Relaxed structures from a DFT study of C on La's site in La2O3 (Ia-3)

They can include metastable forms and reference structures, such as a clean host or a free molecule. Learned potentials proposed many of the starting structures, and made any amorphous part.

A periodic cell (CLa63O96, charge +1), relaxed in r2SCAN with forces of up to 0.23 eV/Å left:
160
Lattice="-11.3787 -11.3787 0 -11.3787 0 -11.3787 0 -11.3787 -11.3787" pbc="T T T"
O -12.851 -12.818 -21.595
O -15.906 -15.495 -21.305
O -18.573 -18.411 -21.163
O -20.847 -21.483 -21.08
C -9.689 -11.033 -20.2
La -14.529 -17.05 -19.912
La -13.888 -11.38 -19.929
La -11.393 -8.488 -19.667
La -17.076 -14.225 -19.607
O -9.859 -10.694 -18.962
O -18.535 -15.931 -18.686
O -15.607 -12.544 -18.676
O -15.862 -18.616 -18.555
O -12.579 -12.997 -18.524
O -18.032 -20.931 -18.361
O -21.172 -18.625 -18.292
O -12.876 -9.924 -18.263
O -15.505 -15.607 -18.232
La -14.218 -19.597 -17.058
La -17.078 -17.069 -17.08
La -19.919 -14.556 -17.089
La -14.26 -13.921 -17.072
La -8.435 -8.866 -17.08
La -11.375 -5.705 -17.075
La -11.42 -11.463 -17.024
O -15.43 -21.281 -15.854
O -18.688 -18.542 -15.928
O -12.981 -15.613 -15.913
O -9.835 -12.87 -15.894
O -15.472 -9.921 -15.942
O -10.222 -9.824 -15.705
O -12.566 -18.655 -15.606
O -18.227 -15.49 -15.629
O -15.919 -12.963 -15.611
O -12.539 -7.276 -15.625
O -15.629 -18.217 -15.505
O -21.293 -15.912 -15.501
O -12.851 -12.54 -15.503
O -7.158 -10.203 -15.453
O -9.936 -15.954 -15.421
La -17.056 -19.923 -14.548
La -11.389 -14.248 -14.544
La -14.553 -11.355 -14.263
La -19.595 -17.075 -14.238
La -13.934 -17.057 -14.233
La -8.858 -11.395 -14.246
La -3.163 -11.397 -14.223
La -13.892 -5.691 -14.235
La -11.399 -19.894 -13.938
La -17.08 -14.234 -13.939
La -5.676 -14.235 -13.904
La -11.372 -8.54 -13.927
O -15.647 -15.89 -12.973
O -7.152 -12.558 -12.985
O -18.51 -12.504 -12.988
O -12.849 -10.207 -12.999
O -9.922 -6.843 -12.983
O -12.793 -21.59 -12.938
O -9.918 -18.248 -12.909
O -15.915 -9.821 -12.854
O -6.855 -7.256 -12.85
O -12.597 -15.459 -12.847
O -10.229 -12.974 -12.846
O -21.576 -12.912 -12.751
O -4.529 -9.799 -12.84
O -12.54 -4.096 -12.846
O -12.982 -18.513 -12.565
O -18.7 -15.567 -12.561
O -9.802 -9.916 -12.582
O -7.257 -15.639 -12.509
O -4.098 -12.853 -12.511
O -15.486 -12.824 -12.546
O -12.949 -7.151 -12.547
La -11.35 -22.631 -11.404
La -8.696 -19.538 -11.389
La -11.424 -17.005 -11.4
La -14.254 -14.56 -11.351
La -19.816 -13.89 -11.379
La -8.531 -13.898 -11.392
La -16.96 -11.518 -11.415
La -11.388 -11.382 -11.403
La -5.696 -11.384 -11.389
La -14.233 -8.854 -11.396
La -2.878 -8.838 -11.39
La -8.538 -8.205 -11.396
La -17.064 -5.726 -11.379
La -11.365 -5.675 -11.401
La -5.711 -5.668 -11.356
La -14.212 -3.164 -11.384
O -9.791 -15.593 -10.224
O -12.979 -12.834 -10.233
O -7.285 -9.916 -10.239
O -15.467 -7.149 -10.194
O -4.134 -7.149 -10.236
O -9.795 -4.118 -10.188
O -18.03 -13.131 -10.124
O -10.309 -18.544 -9.947
O -15.892 -15.524 -9.9
O -6.856 -12.963 -9.927
O -12.569 -9.782 -9.943
O -1.206 -9.76 -9.927
O -10.23 -7.249 -9.941
O -12.855 -15.884 -9.798
O -9.927 -12.531 -9.815
O -15.699 -10.214 -9.802
O -4.232 -10.226 -9.798
O -7.173 -6.852 -9.807
O -12.827 -4.518 -9.788
O -9.852 -0.872 -9.231
La -11.38 -14.213 -8.87
La -5.7 -8.535 -8.876
La -11.415 -2.9 -8.798
La -16.991 -8.494 -8.732
La -8.215 -11.379 -8.554
La -8.872 -17.071 -8.55
La -13.896 -11.38 -8.539
La -8.869 -5.685 -8.53
La -3.2 -5.673 -8.533
La -11.387 -8.528 -8.223
La -5.738 -2.784 -8.167
O -15.561 -12.521 -7.286
O -9.923 -10.218 -7.299
O -1.443 -6.861 -7.314
O -12.831 -6.848 -7.272
O -7.174 -4.574 -7.279
O -10.213 -15.518 -7.168
O -12.526 -12.953 -7.167
O -6.854 -9.801 -7.174
O -4.521 -7.29 -7.16
O -10.262 -4.134 -7.142
O -7.281 -12.851 -6.865
O -12.966 -9.911 -6.864
O -9.797 -7.16 -6.863
O -4.105 -4.228 -6.832
O -7.012 -1.693 -6.491
La -14.22 -13.896 -5.692
La -17.07 -11.381 -5.722
La -11.38 -11.376 -5.705
La -5.696 -11.378 -5.724
La -8.535 -8.86 -5.717
La -2.834 -8.213 -5.713
La -11.375 -5.706 -5.676
La -5.689 -5.691 -5.697
La -8.512 -3.184 -5.67
O -9.788 -12.853 -4.529
O -7.273 -7.171 -4.525
O -1.551 -4.23 -4.533
O -10.229 -9.781 -4.26
O -6.841 -4.168 -4.182
O -4.462 -1.594 -4.188
O -12.808 -12.54 -4.095
O -7.15 -10.226 -4.138
O -4.216 -6.869 -4.111
La -11.366 -14.214 -3.164
La -5.701 -8.544 -3.187
La -8.853 -11.369 -2.885
La -8.185 -5.703 -2.841
O -4.222 -4.559 -1.562
O -6.885 -7.338 -1.428
O -9.763 -9.87 -1.265

A periodic cell (CLa63O96, charge -1), relaxed in r2SCAN with forces of up to 0.17 eV/Å left:
160
Lattice="-11.3787 -11.3787 0 -11.3787 0 -11.3787 0 -11.3787 -11.3787" pbc="T T T"
O -12.896 -12.804 -21.57
O -15.893 -15.462 -21.303
O -18.545 -18.18 -21.169
C -10.017 -10.972 -20.298
La -14.563 -17.083 -19.922
La -13.926 -11.366 -19.918
La -11.392 -8.528 -19.681
La -17.08 -14.227 -19.594
O -9.925 -10.686 -19.029
O -18.547 -15.902 -18.658
O -15.624 -12.535 -18.661
O -15.856 -18.599 -18.559
O -12.592 -12.996 -18.522
O -18.009 -20.901 -18.332
O -21.168 -18.634 -18.28
O -12.901 -9.937 -18.252
O -15.512 -15.602 -18.234
La -14.239 -19.581 -17.083
La -17.085 -17.1 -17.111
La -11.385 -17.079 -17.052
La -19.91 -14.555 -17.062
La -14.271 -13.917 -17.065
La -8.43 -8.875 -17.098
La -11.361 -5.715 -17.073
La -11.423 -11.462 -17.033
O -15.429 -21.27 -15.851
O -18.702 -18.552 -15.918
O -12.987 -15.607 -15.91
O -9.832 -12.862 -15.902
O -15.48 -9.92 -15.947
O -10.226 -9.831 -15.708
O -12.572 -18.644 -15.609
O -18.22 -15.497 -15.615
O -15.929 -12.961 -15.616
O -12.526 -7.279 -15.617
O -15.637 -18.214 -15.501
O -21.287 -15.911 -15.482
O -9.935 -15.924 -15.46
O -12.842 -12.55 -15.507
O -7.156 -10.211 -15.455
La -17.065 -19.919 -14.554
La -11.385 -14.251 -14.545
La -8.856 -11.394 -14.255
La -19.578 -17.063 -14.228
La -13.931 -17.059 -14.227
La -14.553 -11.37 -14.225
La -3.159 -11.379 -14.216
La -13.875 -5.686 -14.229
La -11.392 -19.879 -13.908
La -17.07 -14.207 -13.898
La -5.675 -14.216 -13.916
La -11.358 -8.539 -13.923
O -9.937 -18.21 -12.985
O -15.64 -15.911 -12.951
O -18.538 -12.535 -12.995
O -7.154 -12.541 -12.982
O -12.805 -10.217 -12.994
O -9.911 -6.841 -12.972
O -12.83 -21.571 -12.926
O -10.218 -12.975 -12.85
O -15.836 -9.792 -12.878
O -12.571 -15.474 -12.848
O -4.565 -9.804 -12.846
O -6.843 -7.253 -12.837
O -12.527 -4.093 -12.836
O -21.607 -12.899 -12.729
O -12.992 -18.507 -12.553
O -15.436 -12.86 -12.597
O -9.775 -9.911 -12.584
O -12.924 -7.145 -12.552
O -18.708 -15.574 -12.538
O -7.256 -15.592 -12.535
O -4.101 -12.834 -12.506
La -8.523 -19.598 -11.369
La -11.387 -17.05 -11.401
La -14.24 -14.548 -11.362
La -19.821 -13.874 -11.357
La -8.526 -13.898 -11.393
La -11.364 -11.38 -11.396
La -5.707 -11.379 -11.386
La -14.209 -8.864 -11.387
La -2.915 -8.82 -11.402
La -8.534 -8.196 -11.389
La -17.059 -5.692 -11.387
La -11.364 -5.669 -11.391
La -14.211 -3.151 -11.38
La -11.378 -22.601 -11.343
La -17.056 -11.401 -11.323
La -5.711 -5.644 -11.338
O -18.371 -9.696 -10.575
O -9.79 -15.595 -10.23
O -12.937 -12.845 -10.231
O -7.3 -9.909 -10.225
O -15.462 -7.146 -10.249
O -4.154 -7.142 -10.216
O -9.809 -4.121 -10.179
O -18.013 -13.239 -10.12
O -10.272 -18.609 -9.926
O -15.855 -15.531 -9.888
O -6.856 -12.962 -9.919
O -12.494 -9.785 -9.936
O -1.327 -9.698 -9.924
O -10.223 -7.242 -9.931
O -12.828 -15.906 -9.789
O -9.91 -12.536 -9.804
O -15.537 -10.234 -9.787
O -4.277 -10.224 -9.786
O -7.18 -6.844 -9.796
O -12.831 -4.517 -9.791
O -9.906 -0.846 -9.268
La -11.371 -14.228 -8.867
La -17.1 -8.588 -8.903
La -5.713 -8.526 -8.86
La -11.429 -2.889 -8.801
La -8.87 -17.076 -8.553
La -13.855 -11.378 -8.538
La -8.214 -11.377 -8.54
La -8.876 -5.675 -8.524
La -3.177 -5.678 -8.529
La -11.369 -8.529 -8.208
La -5.719 -2.789 -8.167
O -15.536 -12.52 -7.286
O -9.911 -10.221 -7.274
O -1.439 -6.868 -7.292
O -12.825 -6.844 -7.288
O -7.17 -4.575 -7.282
O -6.856 -9.796 -7.154
O -4.517 -7.295 -7.151
O -10.214 -15.51 -7.146
O -12.493 -12.966 -7.142
O -10.27 -4.126 -7.15
O -7.289 -12.844 -6.854
O -12.939 -9.905 -6.846
O -9.79 -7.153 -6.847
O -4.082 -4.236 -6.821
O -6.984 -1.691 -6.478
La -14.203 -13.893 -5.687
La -17.053 -11.359 -5.742
La -11.367 -11.373 -5.68
La -5.708 -11.375 -5.687
La -8.529 -8.858 -5.684
La -2.83 -8.216 -5.702
La -5.684 -5.69 -5.691
La -8.508 -3.17 -5.683
O -9.776 -12.841 -4.493
O -7.263 -7.164 -4.535
O -1.54 -4.23 -4.523
O -10.223 -9.774 -4.231
O -6.832 -4.149 -4.199
O -4.447 -1.583 -4.192
O -12.801 -12.537 -4.081
O -7.153 -10.213 -4.098
O -4.201 -6.859 -4.106
La -5.677 -8.535 -3.159
La -11.353 -14.205 -3.143
La -8.864 -11.357 -2.818
La -8.193 -5.691 -2.841
O -4.197 -4.511 -1.591
O -6.836 -7.234 -1.49
O -9.822 -9.876 -1.192

A periodic cell (CLa63O96, atomic moments summing to 0.3 μB), relaxed in r2SCAN with forces of up to 0.37 eV/Å left:
160
Lattice="-11.3787 -11.3787 0 -11.3787 0 -11.3787 0 -11.3787 -11.3787" pbc="T T T"
O -12.868 -12.818 -21.588
O -15.902 -15.482 -21.305
O -18.573 -18.341 -21.168
O -20.983 -21.463 -21.06
C -9.749 -11.024 -20.179
La -14.544 -17.065 -19.927
La -13.898 -11.375 -19.927
La -11.396 -8.482 -19.675
La -17.076 -14.222 -19.606
O -9.869 -10.691 -18.935
O -18.538 -15.919 -18.684
O -15.61 -12.541 -18.676
O -15.87 -18.623 -18.581
O -12.58 -12.994 -18.527
O -18.029 -20.921 -18.373
O -21.173 -18.626 -18.29
O -12.885 -9.923 -18.259
O -15.507 -15.613 -18.239
La -14.226 -19.591 -17.079
La -17.087 -17.087 -17.104
La -19.913 -14.552 -17.079
La -14.262 -13.923 -17.077
La -8.437 -8.873 -17.096
La -11.366 -5.706 -17.07
La -11.428 -11.458 -17.024
O -15.431 -21.276 -15.861
O -18.694 -18.551 -15.931
O -12.982 -15.612 -15.92
O -9.833 -12.864 -15.901
O -15.476 -9.922 -15.945
O -10.221 -9.824 -15.707
O -12.575 -18.649 -15.621
O -18.223 -15.505 -15.636
O -15.918 -12.966 -15.63
O -12.534 -7.276 -15.62
O -15.635 -18.217 -15.516
O -21.288 -15.906 -15.491
O -12.845 -12.554 -15.51
O -7.156 -10.207 -15.467
O -9.94 -15.941 -15.446
La -17.06 -19.923 -14.557
La -11.386 -14.25 -14.55
La -14.543 -11.364 -14.254
La -8.854 -11.393 -14.254
La -19.585 -17.074 -14.238
La -13.932 -17.059 -14.239
La -3.163 -11.387 -14.224
La -13.886 -5.688 -14.231
La -11.4 -19.888 -13.935
La -17.061 -14.237 -13.939
La -5.675 -14.228 -13.91
La -11.36 -8.536 -13.927
O -15.635 -15.912 -12.963
O -18.501 -12.569 -13.012
O -7.148 -12.545 -12.988
O -12.813 -10.212 -13.004
O -9.912 -6.84 -12.979
O -12.819 -21.586 -12.932
O -9.921 -18.247 -12.941
O -12.587 -15.462 -12.856
O -10.221 -12.973 -12.854
O -15.831 -9.82 -12.874
O -6.847 -7.261 -12.85
O -4.542 -9.797 -12.844
O -12.531 -4.091 -12.84
O -21.576 -12.902 -12.732
O -12.99 -18.511 -12.566
O -18.695 -15.586 -12.552
O -15.463 -12.842 -12.592
O -9.782 -9.914 -12.585
O -12.934 -7.145 -12.55
O -7.257 -15.607 -12.521
O -4.098 -12.844 -12.514
La -11.36 -22.618 -11.397
La -8.643 -19.589 -11.388
La -11.404 -17.022 -11.411
La -14.247 -14.553 -11.364
La -19.8 -13.89 -11.379
La -8.527 -13.892 -11.395
La -16.982 -11.483 -11.393
La -11.374 -11.38 -11.406
La -5.699 -11.379 -11.391
La -14.214 -8.858 -11.398
La -2.888 -8.832 -11.395
La -8.531 -8.203 -11.396
La -17.079 -5.712 -11.383
La -11.36 -5.67 -11.399
La -5.704 -5.666 -11.354
La -14.213 -3.158 -11.383
O -9.788 -15.586 -10.231
O -12.961 -12.836 -10.237
O -7.286 -9.912 -10.235
O -15.472 -7.15 -10.223
O -4.133 -7.148 -10.225
O -9.799 -4.116 -10.187
O -18.021 -13.156 -10.12
O -10.309 -18.541 -9.936
O -15.878 -15.526 -9.9
O -6.853 -12.959 -9.927
O -12.535 -9.786 -9.942
O -1.243 -9.748 -9.922
O -10.223 -7.247 -9.941
O -12.843 -15.889 -9.801
O -9.919 -12.531 -9.814
O -15.635 -10.227 -9.803
O -4.244 -10.224 -9.797
O -7.171 -6.851 -9.805
O -12.83 -4.522 -9.794
O -9.889 -0.865 -9.205
La -11.374 -14.217 -8.872
La -5.699 -8.531 -8.87
La -17.024 -8.525 -8.805
La -11.422 -2.899 -8.802
La -8.873 -17.072 -8.56
La -8.214 -11.376 -8.55
La -13.876 -11.379 -8.541
La -8.869 -5.68 -8.532
La -3.188 -5.671 -8.531
La -11.376 -8.529 -8.222
La -5.729 -2.787 -8.17
O -15.549 -12.522 -7.288
O -9.916 -10.218 -7.293
O -1.442 -6.852 -7.301
O -12.832 -6.848 -7.289
O -7.17 -4.576 -7.28
O -10.213 -15.513 -7.159
O -12.51 -12.958 -7.158
O -6.851 -9.798 -7.172
O -4.519 -7.289 -7.154
O -10.264 -4.131 -7.149
O -7.284 -12.848 -6.865
O -12.949 -9.909 -6.858
O -9.792 -7.157 -6.862
O -4.095 -4.231 -6.826
O -7.006 -1.688 -6.497
La -14.209 -13.895 -5.69
La -17.063 -11.372 -5.74
La -11.362 -11.376 -5.692
La -5.697 -11.374 -5.711
La -8.527 -8.858 -5.705
La -2.838 -8.214 -5.702
La -11.38 -5.705 -5.683
La -5.687 -5.696 -5.685
La -8.511 -3.179 -5.678
O -9.772 -12.844 -4.503
O -7.268 -7.172 -4.522
O -1.543 -4.227 -4.526
O -10.218 -9.776 -4.257
O -6.839 -4.157 -4.191
O -4.458 -1.588 -4.195
O -12.801 -12.537 -4.088
O -7.145 -10.22 -4.129
O -4.213 -6.871 -4.095
La -11.354 -14.205 -3.15
La -5.703 -8.553 -3.139
La -8.832 -11.349 -2.837
La -8.192 -5.7 -2.837
O -4.215 -4.54 -1.571
O -6.878 -7.257 -1.458
O -9.836 -9.857 -1.264

A periodic cell (CLa31O48, charge +1), relaxed in r2SCAN with forces of up to 0.57 eV/Å left:
80
Lattice="0 0 -11.3787 0 11.3787 0 11.3787 0 0" pbc="T T T"
La 8.518 8.202 -11.362
La 5.74 11.235 -11.376
La 2.856 8.912 -11.307
La 0.051 11.359 -11.345
O 7.26 4.21 -10.227
O 1.625 7.107 -10.228
O 9.73 9.941 -10.218
O 4.8 9.546 -10.14
O 10.196 1.622 -9.926
O 1.141 4.12 -9.949
O 6.901 7.202 -9.903
O 1.324 10.067 -9.932
O 7.081 1.186 -9.795
O 4.233 4.454 -9.821
O 9.916 6.83 -9.819
O 3.522 1.445 -9.53
La 5.795 2.942 -8.902
La 0.021 8.524 -8.88
La 8.219 5.71 -8.553
La 8.873 0.007 -8.548
La 2.519 5.687 -8.538
C 3.21 1.373 -8.283
La 11.343 2.911 -8.284
La 5.653 8.568 -8.201
O 2.016 1.278 -7.831
O 4.196 1.521 -7.385
O 9.915 4.51 -7.299
O 4.237 6.773 -7.298
O 7.182 10.249 -7.295
O 1.167 7.227 -7.161
O 10.217 9.8 -7.158
O 6.82 4.01 -7.147
O 9.969 1.458 -6.874
O 7.297 7.128 -6.851
O 1.556 4.174 -6.849
O 4.353 9.699 -6.543
La 8.578 3.137 -5.677
La 5.71 5.707 -5.688
La 11.364 5.705 -5.697
La 2.872 8.17 -5.696
La 8.524 8.85 -5.715
La 5.694 11.288 -5.702
La 11.366 11.26 -5.673
La 2.801 2.625 -5.543
O 1.583 9.895 -4.556
O 7.311 1.452 -4.539
O 4.104 4.218 -4.528
O 9.782 7.16 -4.534
O 1.139 1.581 -4.308
O 4.223 1.214 -4.195
O 10.223 4.097 -4.232
O 4.55 7.214 -4.202
O 6.863 9.802 -4.236
O 9.955 10.248 -4.163
O 7.169 4.498 -4.125
O 1.441 6.815 -4.075
La 5.715 2.823 -3.167
La 0.014 8.521 -3.157
La 8.21 0.001 -2.857
La 8.849 5.696 -2.855
La 2.528 11.351 -2.865
La 3.175 5.701 -2.828
La 11.355 2.83 -2.522
La 5.661 8.532 -2.522
O 9.916 1.168 -1.615
O 1.47 4.49 -1.562
O 7.127 6.856 -1.601
O 4.241 10.286 -1.617
O 6.841 1.545 -1.465
O 10.199 7.287 -1.469
O 1.177 9.824 -1.525
O 4.519 4.067 -1.446
O 1.648 1.463 -1.186
O 9.79 4.222 -1.184
O 4.086 7.149 -1.189
O 7.259 9.931 -1.155
La 8.539 2.502 -0.038
La 2.769 3.208 -0.038
La 5.661 5.742 0.001
La 11.376 5.727 -0.022

A periodic cell (CLa31O48, charge +1), relaxed in r2SCAN with forces of up to 0.48 eV/Å left:
80
Lattice="0 0 -11.3787 0 11.3787 0 11.3787 0 0" pbc="T T T"
La 5.709 11.266 -11.354
La 5.664 5.696 -11.327
La 8.504 8.213 -11.334
O 7.246 4.222 -10.209
O 1.588 7.278 -10.182
O 9.904 9.939 -10.211
O 4.775 9.528 -10.141
O 10.178 1.631 -9.956
O 1.1 4.174 -9.958
O 6.899 7.21 -9.891
O 3.259 1.153 -9.759
O 7.067 1.159 -9.782
O 4.173 4.42 -9.792
O 9.962 6.898 -9.744
O 1.771 10.839 -9.655
C 2.293 0.539 -9.136
La 5.684 2.847 -8.753
La 11.375 8.514 -8.827
La 8.872 0.007 -8.547
La 2.502 5.692 -8.531
La 8.198 5.706 -8.524
La 11.333 2.921 -8.28
La 5.65 8.58 -8.171
O 1.786 1.031 -8.051
O 9.932 4.518 -7.285
O 4.201 6.784 -7.293
O 7.207 10.238 -7.291
O 6.901 4.114 -7.188
O 1.121 7.245 -7.157
O 10.235 9.79 -7.168
O 9.92 1.453 -6.89
O 4.798 1.854 -6.898
O 1.569 4.154 -6.893
O 7.262 7.144 -6.823
O 4.326 9.705 -6.542
La 2.956 2.529 -5.72
La 8.539 3.144 -5.686
La 0 5.678 -5.678
La 5.68 5.667 -5.704
La 2.873 8.182 -5.67
La 8.52 8.844 -5.701
La 11.363 11.291 -5.659
La 5.677 11.367 -5.72
O 7.334 1.459 -4.484
O 4.061 4.194 -4.524
O 9.803 7.156 -4.513
O 1.565 9.889 -4.517
O 1.157 1.565 -4.351
O 10.193 4.107 -4.236
O 4.546 7.204 -4.193
O 6.922 9.763 -4.181
O 4.213 1.158 -4.069
O 7.142 4.511 -4.123
O 1.44 6.814 -4.052
O 9.966 10.256 -4.137
La 5.688 2.816 -3.17
La 0.008 8.518 -3.148
La 2.516 11.377 -2.881
La 3.179 5.675 -2.835
La 8.825 5.699 -2.849
La 8.19 11.377 -2.849
La 11.365 2.864 -2.567
La 5.686 8.522 -2.533
O 9.923 1.186 -1.614
O 7.126 6.855 -1.551
O 4.228 10.241 -1.61
O 1.454 4.515 -1.55
O 6.814 1.553 -1.443
O 4.497 4.06 -1.423
O 10.17 7.303 -1.448
O 1.143 9.817 -1.395
O 1.577 1.492 -1.218
O 9.791 4.249 -1.173
O 4.065 7.158 -1.152
O 7.259 9.941 -1.095
La 11.325 0.077 -0.096
La 8.472 2.548 -0.014
La 2.746 3.207 -0.016
La 11.365 5.748 -0.033
La 2.942 8.881 -0.008

A periodic cell (CLa31O48, charge +1), relaxed in r2SCAN with forces of up to 0.52 eV/Å left:
80
Lattice="0 0 -11.3787 0 11.3787 0 11.3787 0 0" pbc="T T T"
La 8.545 2.556 -11.365
La 2.765 3.179 -11.374
La 11.353 5.68 -11.374
La 8.54 8.19 -11.354
La 5.695 5.644 -11.346
O 7.297 4.246 -10.189
O 1.579 7.243 -10.2
O 9.955 9.902 -10.216
O 3.729 0.972 -10.107
O 10.202 1.577 -9.949
O 1.153 4.139 -9.932
O 6.767 7.343 -9.921
O 2.042 10.844 -9.914
C 3.285 11.158 -9.887
O 7.113 1.126 -9.832
O 4.214 4.371 -9.768
O 4.171 10.166 -9.779
O 9.928 6.885 -9.726
La 11.362 8.476 -8.806
La 5.726 2.812 -8.746
La 2.513 5.66 -8.508
La 8.184 5.714 -8.489
La 8.878 11.358 -8.534
La 0 2.829 -8.191
La 5.648 8.557 -8.074
O 9.902 4.548 -7.254
O 4.204 6.803 -7.29
O 7.18 10.21 -7.308
O 6.887 4.136 -7.186
O 1.129 7.251 -7.154
O 10.23 9.765 -7.178
O 1.31 1.285 -7.14
O 9.73 1.437 -6.872
O 4.794 1.835 -6.931
O 1.606 4.248 -6.853
O 7.194 7.186 -6.839
O 4.359 9.674 -6.494
La 2.854 2.442 -5.771
La 5.683 0.01 -5.713
La 8.529 3.156 -5.691
La 5.64 5.639 -5.689
La 0.001 5.663 -5.68
La 8.536 8.862 -5.687
La 0.036 11.376 -5.711
La 2.851 8.185 -5.644
O 7.32 1.47 -4.466
O 4.075 4.198 -4.498
O 9.778 7.14 -4.524
O 1.578 9.884 -4.482
O 1.172 1.535 -4.169
O 10.207 4.085 -4.218
O 4.534 7.195 -4.176
O 6.919 9.774 -4.178
O 7.129 4.528 -4.11
O 9.923 10.194 -4.097
O 4.234 1.103 -4.047
O 1.441 6.808 -4.043
La 5.666 2.821 -3.203
La 11.359 8.509 -3.173
La 3.17 5.628 -2.85
La 8.843 5.681 -2.852
La 2.533 11.369 -2.868
La 8.254 11.375 -2.9
La 5.729 8.484 -2.56
La 0.016 2.846 -2.545
O 9.944 1.172 -1.574
O 1.467 4.503 -1.514
O 7.151 6.831 -1.545
O 4.273 10.149 -1.509
O 6.843 1.573 -1.438
O 4.51 4.038 -1.411
O 10.193 7.263 -1.434
O 1.166 9.736 -1.392
O 1.605 1.457 -1.164
O 9.793 4.238 -1.153
O 4.104 7.109 -1.142
O 7.32 9.922 -1.121
La 11.356 0.082 -0.056
La 2.833 8.738 -0.149
La 5.851 11.364 -0.112

A periodic cell (CLa31O48, charge +1), relaxed in HSE06 with forces of up to 0.34 eV/Å left:
80
Lattice="0 0 -11.3787 0 11.3787 0 11.3787 0 0" pbc="T T T"
La 5.712 5.679 -11.359
La 8.553 8.207 -11.359
O 7.298 4.247 -10.214
O 1.614 7.288 -10.191
O 9.918 9.957 -10.223
O 4.752 9.632 -10.13
O 10.156 1.647 -9.955
O 1.098 4.258 -9.971
O 6.907 7.23 -9.921
O 7.071 1.176 -9.812
O 4.201 4.346 -9.8
O 9.954 6.896 -9.795
O 1.878 1.292 -9.729
O 1.523 10.537 -9.253
C 1.678 0.369 -8.849
La 11.371 8.499 -8.807
La 5.791 2.9 -8.743
La 8.9 0.01 -8.556
La 2.528 5.701 -8.543
La 8.23 5.739 -8.539
La -0.001 2.92 -8.307
La 5.663 8.602 -8.183
O 1.523 0.706 -7.619
O 9.976 4.534 -7.314
O 4.231 6.788 -7.306
O 7.221 10.245 -7.312
O 6.942 4.139 -7.187
O 1.159 7.225 -7.157
O 10.219 9.784 -7.159
O 4.749 1.83 -7.001
O 9.912 1.469 -6.903
O 1.61 4.138 -6.931
O 7.287 7.16 -6.842
O 4.407 9.669 -6.494
La 5.705 0.01 -5.758
La 2.982 2.535 -5.719
La 8.588 3.167 -5.704
La 0.037 5.678 -5.688
La 5.719 5.697 -5.709
La 2.897 8.193 -5.682
La 8.535 8.853 -5.702
La 11.373 11.303 -5.656
O 7.375 1.481 -4.507
O 4.112 4.204 -4.541
O 9.849 7.155 -4.534
O 1.588 9.886 -4.507
O 1.187 1.571 -4.358
O 10.23 4.111 -4.252
O 4.572 7.203 -4.199
O 6.95 9.792 -4.191
O 4.257 1.178 -4.105
O 7.177 4.525 -4.133
O 1.478 6.814 -4.061
O 9.979 10.226 -4.12
La 5.727 2.827 -3.183
La 0.042 8.53 -3.158
La 2.559 0.004 -2.901
La 8.247 0.012 -2.888
La 3.218 5.675 -2.854
La 8.869 5.707 -2.87
La 0.019 2.866 -2.587
La 5.73 8.513 -2.571
O 9.994 1.188 -1.596
O 7.153 6.844 -1.574
O 4.289 10.23 -1.632
O 6.883 1.558 -1.478
O 1.486 4.525 -1.548
O 10.197 7.313 -1.474
O 4.518 4.073 -1.443
O 1.212 9.852 -1.367
O 1.639 1.524 -1.305
O 9.822 4.256 -1.203
O 4.113 7.158 -1.157
O 7.322 9.925 -1.145
La 0.045 0.144 -0.053
La 8.519 2.557 -0.03
La 2.703 3.243 -0.03
La 0.001 5.775 -0.045
La 2.992 8.861 -0.024
La 5.837 11.224 -0.049

A periodic cell (CLa31O48, charge -1), relaxed in HSE06 with forces of up to 0.20 eV/Å left:
80
Lattice="0 0 -11.3787 0 11.3787 0 11.3787 0 0" pbc="T T T"
La 0.018 0.154 -11.358
La 8.526 8.224 -11.363
La 2.952 8.862 -11.377
La 5.677 5.725 -11.342
La 5.672 11.354 -11.321
O 4.37 1.69 -10.575
O 7.241 4.239 -10.238
O 1.572 7.262 -10.183
O 9.886 9.944 -10.195
O 4.722 9.527 -10.11
O 10.083 1.686 -9.946
O 1.112 4.174 -9.937
O 6.917 7.24 -9.898
O 7.165 1.128 -9.775
O 4.185 4.573 -9.791
O 9.94 6.861 -9.781
O 1.455 10.539 -9.273
C 1.351 0.404 -8.925
La 5.633 2.786 -8.901
La 11.334 8.479 -8.803
La 8.87 0.009 -8.539
La 2.498 5.692 -8.537
La 8.182 5.681 -8.537
La 11.369 2.855 -8.308
La 5.637 8.589 -8.168
O 1.435 0.693 -7.665
O 9.955 4.514 -7.304
O 4.193 6.803 -7.276
O 7.195 10.238 -7.29
O 6.915 4.14 -7.171
O 1.114 7.221 -7.139
O 10.2 9.75 -7.126
O 4.722 1.841 -6.96
O 9.882 1.447 -6.869
O 1.593 4.117 -6.902
O 7.266 7.147 -6.831
O 4.383 9.68 -6.48
La 5.683 0.023 -5.743
La 2.961 2.52 -5.693
La 8.534 3.164 -5.717
La 0.01 5.651 -5.678
La 5.691 5.66 -5.725
La 2.878 8.192 -5.673
La 8.503 8.845 -5.682
La 11.349 11.293 -5.641
O 7.335 1.477 -4.504
O 4.077 4.195 -4.537
O 9.817 7.141 -4.52
O 1.566 9.889 -4.479
O 1.156 1.558 -4.329
O 10.199 4.102 -4.241
O 4.551 7.21 -4.201
O 6.913 9.798 -4.197
O 4.226 1.17 -4.065
O 7.152 4.523 -4.119
O 1.449 6.832 -4.073
O 9.958 10.207 -4.107
La 5.712 2.826 -3.161
La 0.014 8.522 -3.136
La 8.85 5.697 -2.854
La 2.519 0.001 -2.843
La 8.212 0.001 -2.836
La 3.196 5.683 -2.842
La 0.005 2.866 -2.549
La 5.712 8.548 -2.534
O 9.963 1.184 -1.569
O 1.441 4.55 -1.615
O 7.15 6.859 -1.572
O 4.22 10.203 -1.632
O 6.89 1.563 -1.501
O 4.553 4.163 -1.488
O 10.196 7.285 -1.458
O 1.162 9.844 -1.357
O 1.575 1.504 -1.232
O 9.803 4.251 -1.187
O 4.067 7.183 -1.159
O 7.321 9.9 -1.185
La 8.472 2.549 -0.022
La 2.866 3.173 -0.006
La 0.003 5.718 -0.029
